compound & symmetry & system & theory & remark & result & expt. \\
\hline
wurtzite-stannite Cu$_{2}$CdSiS$_{4}$ & - & - & r²SCAN & - & E$_{form}$ -0.6 eV atom⁻¹ & - \\
barium zinc tungstate (Ba$_{2}$ZnWO$_{6}$) & Fm$\bar{3}$m & - & r2SCAN+D3 & of the electrons alone, at long wavelengths & refractive index n 2.14; birefringence 0.000 & - \\
1T-ZrSe2 & P-3m1 & on the r2SCAN+rVV10 structure & HSE & - & calculated E$_{g}$^dir 1.80 eV & smallest direct gap 1.61 eV \\
scheelite-type barium molybdate(VI) & - & - & PBE+D3 & - & highest vibrational frequency at Γ including longitudinal-transverse optical splitting 888 1/cm & - \\
pyrophanite (manganese(II) titanate) & R$\bar{3}$ & - & rev-vdW-DF2 & - & lattice constant a 5.109 Å; lattice parameter c 14.185 Å & a = 5.155, c = 14.18 Å (pyrophanite, ilmenite type, 298 K, X-ray diffraction) \\
LuCo$_{3}$B$_{2}$ & P6/mmm & - & GGA-PBE & - & volume per atom 11 Å³ per atom & volume 10.77 Å³/atom (diffraction) \\
calcium tetraborate (CaB$_{4}$O$_{7}$) & P2$_{1}$/c & - & SCAN & - & volume per atom 10 Å³ per atom & - \\
caesium antimony iodide (Cs$_{3}$Sb$_{2}$I$_{9}$) & P$\bar{3}$m1 & - & GGA-PBEsol & - & E$_{form}$ -0.9 eV atom⁻¹ & - \\